First-principles data

## C15 ZrV2, (001) plane strained biaxially by -2.4%
PBEsol results
average volume per atom: 16 Å³ per atom
measured: unstrained ZrV2 (Fd-3m): volume = 17.15 Å³/atom (diffraction)

## ordered AlTe0.5Se0.25S0.25 (P3m1, #156)
PET-OMat-S+D3(BJ) (machine-learned potential) results
C44: 7.16 GPa
VRH Poisson's ratio: 0.258

## Ag5As (R32, #155)
SevenNet-l3i5 (machine-learned potential) results
remark: without LO-TO splitting
highest-frequency Γ mode without LO–TO splitting: 141 cm-1

## ZrWN2 (P-6m2, #187), at 7.5 gigapascals
PBEsol results
N(E) within ~0.2 eV of EF: 0.247 states/eV per atom

## KSrCO3F (P-6m2), +1% biaxial strain in the (0001) plane
PBE results
CBM effective mass: 0.61 m_0

## Hf2ZrO6 (P-3m1, #164)
PBE results
remark: doubtful: it includes the strain energy of another functional's geometry
ΔHf: -3.4 eV per atom

## VFe2Al (Fm-3m), +2% biaxial strain in the (110) plane
r²SCAN results
lowest zone-centre optic mode frequency (negative when imaginary): 234.3 cm-1

## HfGeTi2O8 (P422, #89)
PBE results
lattice constant a: 4.996 Å
cell length c: 4.872 Å
density: 6.484 g/cm3
mean distance to the closest neighbouring atom: 1.933 Å
shortest Hf–X distance (X in the first shell): 2.180 Å
longest Hf bond length in the first coordination shell: 2.180 Å

## VMoZn6 (P4/mmm), +2.4% biaxial strain in the (100) plane
TPSS results
calculated band gap: 0.0 eV

## GaB2N2P (Amm2, #38)
PBE0 results
calculated smallest valence-to-conduction band gap at the same k-point: 2.342 eV

## InGaSe2, sheet, +2% uniaxial strain along a shortest lattice vector, other dimensions held
PBEsol results
strain-induced change in total energy: 2.178 meV atom⁻¹
uniaxial membrane stress (negative in compression): 1.158 N/m

## ordered Cd0.5Hg0.5S0.75Se0.25 (P3m1, #156), (10-10) plane strained biaxially by -2%
PET-OMat-S (machine-learned potential) results
remark: without LO-TO splitting
highest-frequency Γ mode without LO–TO splitting: 279 cm-1

## Sn2HfRuO6 (Fm-3m)
MACE-MPA-0 (machine-learned potential) results
average volume per atom: 13 Å³ per atom

## rutile MgF2 (P42/mnm), -3.6% biaxial strain in the (001) plane, other dimensions held
HSE06@PBE results
calculated band gap: 9.8 eV
measured: unstrained MgF2 (P42/mnm): band gap = 12.4 eV (reflectance)

## HgZnSeTe (R3m), -1% biaxial strain in the (10-10) plane
PET-MAD-S 1.6 (machine-learned potential) results
strain-induced change in total energy: 1.354 meV atom⁻¹
mean in-plane stress σ∥ (positive = tensile): -0.766 GPa

## vanadium disulfide (VS2), sheet, biaxially strained in plane by +2.4%
PW91 results
electron work function: 5.6 eV

## Na2In2S3 (C2/m, #12), (010) plane strained biaxially by -0.8%
PBE0@PBE results
calculated band gap: 2.8 eV

## PbSnSTe (Pmmn, #59), uniaxial ε_[001] = +2.4%, ε⊥ = 0
PBE results
remark: doubtful
strain-induced change in total energy: 3.350 meV atom⁻¹

## Sr3NAs (Pnma, #62)
PW91 results
calculated band gap: 0.7 eV

## cesium strontium chloride (CsSrCl3) (Cm, #8)
optB88-vdW results
remark: doubtful
CBM effective mass: 0.40 m_0

## cubic antiperovskite Ca3SbN
SevenNet-l3i5 (machine-learned potential) results
Voigt–Reuss–Hill shear modulus: 36.87 GPa
Hill-averaged Young's modulus: 89.71 GPa
C11: 100.3 GPa
C12: 28.96 GPa
C44: 37.68 GPa

## MgHgS2 (R3m)
vdW-DF-cx results
average volume per atom: 25 Å³ per atom

## SnGeBi4Te8 (C2/m)
LDA results
calculated smallest valence-to-conduction band gap at the same k-point: 0.368 eV

## Ca2ZnO2Cl2 (I4/mmm, #139)
PET-OMAD-S (machine-learned potential) results
lowest zone-centre optic mode frequency (negative when imaginary): 98.10 cm-1

## L12 Ag3Au
PBE results
remark: doubtful
⟨vF⟩: 10.85 10⁵ m/s

## InB3N4 (P-43m)
RPBE+D3 results
bulk modulus: 262 GPa

## lead selenide (PbSe) (Cmcm, #63)
GFN1-xTB (tight binding) results
remark: doubtful: it relaxed to a cell whose proportions differ from the given one's by over 8%
Voigt–Reuss–Hill shear modulus: 26.39 GPa
Hill-averaged Young's modulus: 67.65 GPa
energy relative to the rock-salt phase: -12.34 meV atom⁻¹
VRH Poisson's ratio: 0.282
measured: PbSe (Fm-3m): Young's modulus = 65.2 GPa (300 K, ultrasonic pulse-echo), Poisson's ratio = 0.27 (polycrystal); PbSe (clausthalite, Fm-3m): shear modulus = 25.9 GPa

## PdHfO3 (R-3, #148), uniaxially strained by +1% along [0001]
r²SCAN results
average volume per atom: 13 Å³ per atom

## fcc palladium
LDA results
bulk modulus: 227 GPa
measured: bulk modulus = 189 GPa (fcc)

## ordered GaSe0.5S0.5, sheet, biaxially strained in plane by +2%
PBE+D3(BJ) results
remark: doubtful
CBM depth below vacuum: 4.2 eV

## ordered PtGe0.25Si0.75 (P21/m, #11)
SevenNet-0 (machine-learned potential) results
ΔHf: -0.6 eV per atom

## HfTiTaN3 (P3m1, #156)
LAK results
remark: doubtful: it includes the strain energy of another functional's geometry
ΔHf: -1.5 eV per atom